Task: estimate the r2SCAN result for RbY3C5N10 (Pnna).
Answer: heat of formation -0.90 eV atom⁻¹

Task: estimate the r2SCAN+rVV10 result for NaSi (C2/c).
Answer: heat of formation -0.06 eV atom⁻¹

Q: What does r2SCAN give for In2SiF6 (P-3m1)?
A: The heat of formation is -2.74 eV atom⁻¹.

Task: estimate the r2SCAN result for InNi (C2/m).
Answer: heat of formation -0.16 eV atom⁻¹
As measured, InNi (P6/mmm) has a formation enthalpy of -47.3 kJ/mol (at 298 K).

Q: What does r2SCAN give for VAg2CsSe3S (C2)?
A: The heat of formation is -0.74 eV atom⁻¹.

Q: What does r2SCAN give for Hg2Ta3Sc2C4 (P-3m1)?
A: The heat of formation is -0.68 eV atom⁻¹.

Task: estimate the r2SCAN result for CaZr2O2 (R-3m).
Answer: heat of formation -2.41 eV atom⁻¹

Q: What does r2SCAN give for Sc5N4 (R-3m)?
A: The heat of formation is -1.94 eV atom⁻¹.

Task: estimate the r2SCAN result for PdNd2O4 (I4/mmm).
Answer: heat of formation -2.77 eV atom⁻¹

Q: What does r2SCAN give for Al2Nb3C (P4132)?
A: The heat of formation is -0.56 eV atom⁻¹.

Q: What does r2SCAN give for Ir2SnTe (Pmmn)?
A: The heat of formation is -0.11 eV atom⁻¹.

Task: estimate the r2SCANh result for Zr15Hf5O37S (P1).
Answer: heat of formation -3.61 eV atom⁻¹